First-principles data

When a (100) slab of LaRuNiGa2 in P4/nmm, #129 (6.5 Å thick film) is calculated with r2SCAN meta-GGA (remark: doubtful), the average DOS within approximately ±0.2 eV of the Fermi level is 0.543 states/eV per atom.
We ran r2SCAN+SOC on ZrAsS in C2/m, #12 and found that its average DOS within approximately ±0.4 eV of the Fermi level is 0.172 states/eV per atom.
When the (11-20) surface of WSiC2 in R3m (9.3 Å film) is calculated with r2SCAN meta-GGA, the average DOS within approximately ±0.2 eV of the Fermi level is 0.364 states/eV per atom.
When neutral V_{Al} (site 2 of 5) in Ga3Al5PAs7 in Pm, #6 (32-atom host supercell) is calculated with r2SCAN meta-GGA, the average outward displacement of the defect's nearest neighbors is -0.062 Å and the largest host-atom relaxation distance is 0.202 Å.
When Ir_{Sn} in strontium orthostannate (Sr2SnO4) in Cmce, #64 (1-in-4 replacement) is calculated with DFT (PBEsol), the substitution energy E_sub is 3.38 eV.
When Ca_{Ni} in nickel oxide (NiO) in R-3m, #166 (1-in-14 replacement) is calculated with HSE06 hybrid DFT (remark: doubtful: it includes the strain energy of another functional's geometry), the substitution energy E_sub is -2.49 eV.
We ran DFT (PBEsol) on a (010) slab of double perovskite Ca2FeMoO6 (5.5 Å thick film) and found that its electron affinity χ is 3.19 eV.
When B substituting for Ni in Ni2SiO4 in Fd-3m (1 in 8) is calculated with r2SCAN meta-GGA, the substitution energy E_sub is 1.13 eV.
When Pd_{In} in delafossite copper indium oxide in R-3m, #166 (1-in-7 replacement) is calculated with DFT (PBEsol), the net spin magnetisation per cell is 0.926 Bohr magnetons and the maximum local spin moment is 0.504 Bohr magnetons.
When neutral Te_{i} in ordered CdSe0.8Te0.2 in I-4, #82 (30-atom host supercell) is calculated with DD-r2SCANH+SOC, the calculated largest Eg near the Fermi energy is 1.453 eV and the calculated ε(lowest unoccupied) − ε(highest occupied) is 1.453 eV. Experimentally, CdSe0.8Te0.2 (alloy, P63mc) has a band gap of 1.56 eV (film, optical absorption).
When the (11-20) surface of CoNi3Cu2 in P3m1 (4.9 Å film) is calculated with HISS (remark: doubtful: it includes the strain energy of another functional's geometry), the surface energy σ is 1.41 J/m2.
When Y3MgZnGa in Cm, #8 is calculated with HSE06 hybrid DFT, the calculated E_gap is 0.00 eV.